Computed values

| Formula | Symmetry | System | experimental value | Functional | E_form [eV atom⁻¹] |
|---|---|---|---|---|---|
| RuRbI3 | No. 194 | - | - | r2SCAN | -0.7 |
| Nb2NH | No. 156 | - | - | r2SCAN | -0.7 |
| Co2YKO5 | No. 123 | - | - | r2SCAN+U | -2.0 |
| W3S14 | No. 8 | - | - | r2SCAN+rVV10 | -0.4 |
| germylsodium | No. 62 | - | - | r2SCAN | -0.1 |
| Ga2Ir2Li5 | No. 164 | - | - | r2SCAN | -0.4 |
| Yb2AlGe2 | P4/mbm | - | - | r2SCAN | -0.7 |
| SrLa2Ga2O7 | I4/mmm | - | - | PBE0 | -2.8 |
| Ni2Gd7B4C7 | No. 139 | - | - | r2SCAN | -0.5 |
| Mn5Ni4F18 | No. 136 | - | - | r2SCAN+U | -2.7 |
| ErFeO3 | Pnma | - | formation enthalpy -1397 kJ/mol (compiled experimental thermochemistry) | r2SCAN+U | -2.9 |
| NiFeP | No. 62 | - | - | r2SCAN | -0.4 |
| MoRb2Br4 | No. 123 | - | - | r2SCAN+U | -1.5 |
| Mn3S4 | No. 141 | - | - | r2SCAN | -1.0 |
| Ag2Sr2C12Se3 | No. 1 | - | - | r2SCAN+rVV10 | -0.5 |
| CdPbSe2 | No. 156 | ISPIN = 1 | - | r2SCAN+rVV10 | -0.6 |
| ordered Cs0.2K0.8Br | No. 59 | - | - | r2SCAN+rVV10 | -2.0 |
| KNaPdO2 | Imm2 | - | - | r2SCAN+rVV10 | -1.2 |
| RhLaTe | No. 216 | - | - | r2SCAN | -1.3 |
| B2 RhLu | - | - | - | r2SCAN | -1.0 |
| Tb2O3 | C2/m | - | Tb2O3 (Ia-3): formation enthalpy -445.5 kcal/mol (298 K) | r2SCAN | -3.9 |
| BeMg2P2 | No. 142 | - | - | r2SCAN | -0.6 |
| SnHgNa2S4 | No. 7 | - | - | PBE | -0.7 |
| LaBiReO5 | C2/m | - | - | r2SCAN | -2.2 |